Simulation summary

rhombohedral ZrHfAsP [R3m, rhombohedral] was studied in DFT-HSE06, where its density of states within about 0.4 eV of the Fermi level equals 0.142 states/eV per atom.

Within HISS, BaZnSn [Cmcm] is found to have a density of states within about 0.4 eV of the Fermi level of 0.178 states/eV per atom.

Ca2Mn4N2AsP [Amm2] was studied in DFT (LDA) (remark: not the ground state), where its density of states within about 0.4 eV of the Fermi level equals 0.639 states/eV per atom, its spin polarisation near the Fermi level equals -21.43 % and its largest spin moment on one atom equals 1.476 μB.

Within DFT-PBEsol, monoclinic intermetallic MnPdNi2 [C2/m, monoclinic] is found to have a density of states within about 0.4 eV of the Fermi level of 1.107 states/eV per atom, a spin polarisation near the Fermi level of 8.65 %, a highest zone-centre vibration of the computed cell of 281.1 cm⁻¹ and a largest spin moment on one atom of 3.385 μB.

Within DFT-PBEsol, MnCuPt8 [P4/m] (remark: not the ground state) is found to have a density of states within about 0.4 eV of the Fermi level of 1.095 states/eV per atom, a spin polarisation near the Fermi level of 7.66 %, a shear modulus (Hill average) of 76.09 GPa, a Young's modulus (Hill average) of 207.5 GPa, a highest zone-centre vibration of the computed cell of 206.2 cm⁻¹ and a largest spin moment on one atom of 3.666 μB.

Within DFT-PBEsol, tetragonal intermetallic CaMg3Sc2Ag6 [I4mm, tetragonal] is found to have a density of states within about 0.4 eV of the Fermi level of 0.536 states/eV per atom, a shear modulus (Hill average) of 22.10 GPa, a Young's modulus (Hill average) of 59.83 GPa, a highest zone-centre vibration of the computed cell of 234.9 cm⁻¹, an energy of mixing from Ca2ScAg3 and Mg2ScAg3 in the P4/mmm structure of 11.49 meV/atom and a Poisson's ratio (Hill average) of 0.354.

monoclinic yttrium zirconium scandium phosphide (Y4Zr3ScP4) [C2/m, monoclinic] was studied in DFT-r2SCAN, where its density of states within about 0.4 eV of the Fermi level equals 0.869 states/eV per atom, its highest zone-centre vibration of the computed cell equals 284.2 cm⁻¹ and its energy of mixing from YScP and YZrP in the I4/mmm structure equals 12.01 meV/atom.

In experiments on VAu4 (I4/m), the ordered moment is 1 μB (for V, pulsed-field magnetization). monoclinic intermetallic VAu4 [C2/m, monoclinic] was studied in DFT-PBEsol, where its density of states within about 0.4 eV of the Fermi level equals 0.763 states/eV per atom and its largest spin moment on one atom equals 2.022 μB.

Within HSE06+D3(BJ), 1T-zirconium(IV) telluride [P-3m1, trigonal] is found to have a density of states within about 0.4 eV of the Fermi level of 0.172 states/eV per atom.

Within SCAN, monoclinic In4PN2Sb [Pm, monoclinic] is found to have a density of states within about 0.4 eV of the Fermi level of 0.153 states/eV per atom.

Within BLYP, monoclinic intermetallic TiAlRu2 [C2/m, monoclinic] is found to have a density of states within about 0.4 eV of the Fermi level of 0.603 states/eV per atom.

tetragonal GaInIr2Ca4N2 [I4/mmm, tetragonal] was studied in r2SCAN+SOC, where its density of states within about 0.4 eV of the Fermi level equals 0.444 states/eV per atom.

Within AM05, BaMn2P2O [P4/mmm] is found to have a density of states within about 0.4 eV of the Fermi level of 0.673 states/eV per atom and a largest spin moment on one atom of 2.699 μB.

triclinic zirconium tungsten oxide (Zr3WO8) [P1, triclinic] was studied in DFT-PBEsol, where its density of states within about 0.4 eV of the Fermi level equals 0.377 states/eV per atom.

Within optPBE-vdW, monoclinic zirconium indium arsenide (Zr2InAs) [Cm, monoclinic] is found to have a density of states within about 0.4 eV of the Fermi level of 0.567 states/eV per atom.

Within DFT-r2SCAN, Ti4SnS5Se5 [P3m1] is found to have a density of states within about 0.4 eV of the Fermi level of 0.263 states/eV per atom.